DFT results

Q: What does rSCAN give for CdGa2O4 in P-42m?
A: The energy of formation is -1.8 eV/atom.
As measured, CdGa2O4 (Fd-3m) has a formation enthalpy of -1356 kJ/mol, or -2.007 eV/atom (298 K, Kubaschewski's thermochemical tables).

Task: estimate the HISS result for La<sub>3</sub>CuZrS<sub>7</sub> in P6<sub>3</sub>, no. 173 (under biaxial strain of +2.4% in the (10-10) plane, other dimensions fixed).
Answer: computed band gap 3.3 eV